Task: estimate the GGA-PBE result for ordered Sn₀.₂₅Si₀.₇₅O₂ (P2/m).
Answer: electron effective mass 0.39 m_e

Task: estimate the GGA-PBE result for Ag₂CeAs₂ (silver cerium arsenide) (P-3m1) (-1.5% biaxial strain parallel to (10-10), zero out-of-plane strain).
Answer: theoretical direct band gap 0.487 eV

Q: What does HSE06@PBE give for an ultrathin sheet of Bi₂Sb₄Te₉ (biaxial in-plane strain ε = +2%)?
A: The theoretical direct band gap is 1.212 eV.

Task: estimate the PET-MAD-S 1.6 (machine-learned potential) result for Pb8SSe3Te4 (C2/m).
Answer: volume 32.0 Å³ per atom

Q: What does GGA-PBE give for Sc₂GaAlN₄ (scandium gallium aluminum nitride) (Cm) ((001)-plane biaxial strain: -1.5%)?
A: The theoretical direct band gap is 1.637 eV.

Q: What does GGA-PBE give for KLiTa₂O₆ (potassium lithium tantalum oxide) (R3) (remark: doubtful)?
A: The hole effective mass mh* harmonically averaged over directions is 2.464 m_e.

Task: estimate the LDA result for CaHf2O5 (Cmcm) (-1.5% biaxial strain in the (001) plane).
Answer: E_strained − E_unstrained 6.664 meV atom⁻¹ and half-trace of the in-plane stress tensor (compression negative) -4.923 GPa

Q: What does GGA-PBEsol give for B2 MgLa ((110)-plane biaxial strain: +0.5%)?
A: The volume is 31.2 Å³ per atom.
Experiment gives unstrained MgLa (Pm-3m) a volume of 31.05 Å³/atom (diffraction).